Task: estimate the hybrid DFT (HSE06) result for orthorhombic silver(I) sulfate (Ag₂SO₄) (space group Fddd, #70).
Answer: calculated minimum direct energy gap 3.12 eV

Task: estimate the DFT (PBE) result for Cs3Mo2F9 (space group R3m).
Answer: volume 21 Å^3/atom

Q: What does DFT (PBEsol) give for monoclinic TcMnSi₂ (space group P2₁, #4) (remark: the magnetic order is undecided)?
A: The largest site-resolved magnetic moment is 1.21 Bohr magnetons, the Js is 0.32 T, the Fermi-level spin polarization magnitude is 22 % and the FM stabilisation energy against the most favourable competing order is 2 meV per magnetic atom.

Q: What does DFT (r2SCAN) give for tetragonal LuRe₂B₂C (space group I4/mmm, #139)?
A: The magnetization M is 0.0 μ_B/atom.

Q: What does DFT (PBE) give for hexagonal MgMn₃Co₃P₄ (space group P6̄m2, #187)?
A: The largest site-resolved magnetic moment is 1.75 Bohr magnetons, the Js is 0.00 T, the Fermi-level spin polarization magnitude is 0.0 % and the FM stabilisation energy against the most favourable competing order is -30 meV per magnetic atom.

Task: estimate the r²SCAN+U result for Li2NiCl4 (space group Cmmm).
Answer: formation enthalpy -1.6 eV per atom

Task: estimate the hybrid DFT (HSE06) result for MgZnO2 (space group Cm).
Answer: calculated minimum direct energy gap 3.83 eV, crystal density 4.26 g/cm³ and energy above the convex hull of competing phases 41 meV/atom
As measured, MgZnO2 (alloy, P63mc) has a band gap of 4.5 eV (film).

Task: estimate the DFT (PBE) result for YAP (yttrium orthoaluminate).
Answer: calculated minimum direct energy gap 5.69 eV

Q: What does DFT (r2SCAN) give for HfTaInC (space group R3m)?
A: The magnetization M is 0.0 μ_B/atom.

Task: estimate the r²SCAN+rVV10 result for tetragonal lithium gallium telluride (LiGaTe₂) (space group P4̄2c, #112).
Answer: magnetization M 0.0 μ_B/atom

Task: estimate the DFT (PBE) result for hexagonal Tc₃Co₃BP₂ (space group P6̄2m, #189).
Answer: crystal density 8.94 g/cm³, energy above the convex hull of competing phases 63 meV/atom, cohesive energy of the solid 5.87 eV per atom and density of states at the Fermi level 0.91 per eV per atom

Q: What does DFT (r2SCAN) give for Fe4Co4C (space group I4/mmm)?
A: The crystal density is 7.96 g/cm³, the energy above the convex hull of competing phases is 207 meV/atom, the cohesive energy of the solid is 5.01 eV per atom and the density of states at the Fermi level is 0.44 per eV per atom.

Task: estimate the DFT (PBE) result for cubic HfTaOs₂ (space group Fm3̄m, #225).
Answer: volume 17 Å^3/atom

Task: estimate the DFT (r2SCAN) result for cubic YNi₄Mn₃O₁₂ (space group Im3̄, #204) (remark: the magnetic order is undecided).
Answer: largest site-resolved magnetic moment 3.27 Bohr magnetons, Js 0.49 T, Fermi-level spin polarization magnitude 100 % and FM stabilisation energy against the most favourable competing order -1 meV per magnetic atom

Q: What does PBEsol+DMFT at 600 K, paramagnetic give for monoclinic Na₃MgMnO₅ (space group Cm, #8) (double counting: following, kelvin: 600)?
A: The DMFT band gap in the paramagnetic phase is 0.0 eV, the largest persistent on-site moment along one axis in the paramagnetic DMFT solution is 2.2 Bohr magnetons and the largest DMFT instantaneous on-site magnetic moment (z component) is 2.64 Bohr magnetons.

Task: estimate the r²SCAN+rVV10 result for cubic CsPdI₃ (space group Pm3̄m, #221).
Answer: magnetization M 0.0 μ_B/atom